FePd7 (space group Fmmm), Ni substituting for Pd (next to 12 Pd), 1 in 28
functional: r2SCAN
unit-cell parameter a: 5.498 angstrom
unit cell dimension b: 5.502 angstrom
cell parameter along the c axis: 15.40 angstrom
avg. dopant–NN distance (12 neighbors): 2.741 angstrom
atomic volume change ΔΩ/Ω0: -0.679 %

Co₂AlSi (space group Fm-3m)
functional: r2SCAN
unit-cell parameter a: 5.569 angstrom

BeHg4Te5 (space group Cm)
functional: HSE06
unit-cell parameter a: 14.88 angstrom
unit cell dimension b: 4.489 angstrom
cell parameter along the c axis: 11.04 angstrom
crystal density: 7.453 g/cm3
⟨dNN⟩: 2.681 angstrom
lattice parameter β (conventional cell): 118.9 °

CaMgCu (space group P2₁/c), point defect In_Mg, 1/8 substitution
functional: r2SCAN
unit-cell parameter a: 6.483 angstrom
unit cell dimension b: 5.693 angstrom
cell parameter along the c axis: 7.960 angstrom
avg. dopant–NN distance (3 neighbors): 2.761 angstrom
atomic volume change ΔΩ/Ω0: -0.593 %

BiRu₃O₆ (space group R3)
functional: r2SCAN
unit-cell parameter a: 5.537 angstrom
cell parameter along the c axis: 12.99 angstrom

K₃NaP₂O₆F₂ (space group P-3m1)
functional: HSE06
unit-cell parameter a: 5.789 angstrom
cell parameter along the c axis: 7.425 angstrom
lab value: a = 5.761, c = 7.374 Å (diffraction)

γ-PdCl₂
functional: rVV10
unit-cell parameter a: 5.440 angstrom
unit cell dimension b: 3.973 angstrom
cell parameter along the c axis: 6.553 angstrom
crystal density: 4.359 g/cm3
⟨dNN⟩: 2.350 angstrom
lattice parameter β (conventional cell): 107.4 °
lab value: PdCl2 (phase not stated): density = 4.08 g/cm³ (291 K)

WMo₅Ir₄Pt₂ (space group Pmm2)
functional: r2SCAN
unit-cell parameter a: 2.750 angstrom
unit cell dimension b: 4.451 angstrom
cell parameter along the c axis: 14.59 angstrom

Ti₆GeSi₂ (space group P31m), point defect Mg_Ti (11-fold site), 1/18 substitution
functional: r2SCAN
unit-cell parameter a: 6.919 angstrom
cell parameter along the c axis: 3.488 angstrom
avg. dopant–NN distance (11 neighbors): 2.895 angstrom
atomic volume change ΔΩ/Ω0: 1.079 %

orthorhombic perovskite YGaO₃, point defect Sc_Y, 1/8 substitution
functional: r2SCAN
unit-cell parameter a: 5.527 angstrom
unit cell dimension b: 7.546 angstrom
cell parameter along the c axis: 5.236 angstrom
avg. dopant–NN distance (8 neighbors): 2.357 angstrom
atomic volume change ΔΩ/Ω0: -0.942 %

Pt₃Te₈ (space group R-3)
functional: r2SCAN
unit-cell parameter a: 9.473 angstrom
cell parameter along the c axis: 11.08 angstrom
crystal density: 9.293 g/cm3
⟨dNN⟩: 2.706 angstrom
minimum distance between any two atoms: 2.697 angstrom

AuAl (space group Cmcm), point defect Ga_Al, 1/12 substitution
functional: r2SCAN
unit-cell parameter a: 3.207 angstrom
unit cell dimension b: 10.36 angstrom
cell parameter along the c axis: 4.078 angstrom
avg. dopant–NN distance (13 neighbors): 2.999 angstrom
atomic volume change ΔΩ/Ω0: 0.377 %

Mg₄PbP₂As₂ (space group P4/mmm)
functional: r2SCAN
unit-cell parameter a: 4.392 angstrom
cell parameter along the c axis: 11.47 angstrom

TaVRuAl (space group F-43m)
functional: r2SCAN
unit-cell parameter a: 6.221 angstrom

Sc₄BiTe₃ (space group I4/mmm), point defect Mn_Bi, 1/4 substitution
functional: r2SCAN
unit-cell parameter a: 5.898 angstrom
cell parameter along the c axis: 11.89 angstrom
avg. dopant–NN distance (6 neighbors): 2.443 angstrom
atomic volume change ΔΩ/Ω0: -0.141 %

SmSF (space group P4/nmm)
functional: PBEsol
unit-cell parameter a: 3.853 angstrom
cell parameter along the c axis: 6.832 angstrom
crystal density: 6.593 g/cm3
⟨dNN⟩: 2.596 angstrom
minimum distance between any two atoms: 2.470 angstrom
lab value: a = 3.884, c = 6.88 Å (single crystal, 293 K, single-crystal X-ray diffraction), density = 6.49 g/cm³ (tetragonal PbFCl type, X-ray density)

Co₃Cu (space group P3m1)
functional: PBEsol
unit-cell parameter a: 2.460 angstrom
cell parameter along the c axis: 24.29 angstrom

L12 TaRh₃ (space group Pm-3m), point defect Li_Rh, 1/24 substitution
functional: r2SCAN
unit-cell parameter a: 3.861 angstrom
avg. dopant–NN distance (12 neighbors): 2.727 angstrom
atomic volume change ΔΩ/Ω0: -0.217 %

KNiAu₃C₆N₆ (space group P312)
functional: r2SCAN
unit-cell parameter a: 6.808 angstrom
cell parameter along the c axis: 7.676 angstrom
lab value: a = 6.753, c = 7.752 Å (100 K, X-ray diffraction)

TiPdGe (space group P31m), Ru substituting for Pd, 1 in 9
functional: r2SCAN
unit-cell parameter a: 6.595 angstrom
cell parameter along the c axis: 3.691 angstrom
avg. dopant–NN distance (4 neighbors): 2.468 angstrom
atomic volume change ΔΩ/Ω0: -0.355 %

HfZr₃N₂ (space group Cmmm), point defect Sn_Hf, 1/4 substitution
functional: r2SCAN
unit-cell parameter a: 7.697 angstrom
unit cell dimension b: 7.604 angstrom
cell parameter along the c axis: 6.602 angstrom
avg. dopant–NN distance (3 neighbors): 2.528 angstrom
atomic volume change ΔΩ/Ω0: 0.954 %

TaNbWAl₉ (space group Fmm2)
functional: r2SCAN
unit-cell parameter a: 5.403 angstrom
unit cell dimension b: 8.439 angstrom
cell parameter along the c axis: 16.21 angstrom

BaIrF₆ (space group R-3m), point defect La_Ba, 1/8 substitution
functional: r2SCAN
unit-cell parameter a: 7.428 angstrom
cell parameter along the c axis: 7.245 angstrom
avg. dopant–NN distance (12 neighbors): 2.634 angstrom
atomic volume change ΔΩ/Ω0: -1.850 %

delafossite PdCoO2 (space group R-3m), Nb substituting for Pd, 1 in 7
functional: r2SCAN
unit-cell parameter a: 2.826 angstrom
cell parameter along the c axis: 17.97 angstrom
avg. dopant–NN distance (2 neighbors): 1.973 angstrom
atomic volume change ΔΩ/Ω0: 1.239 %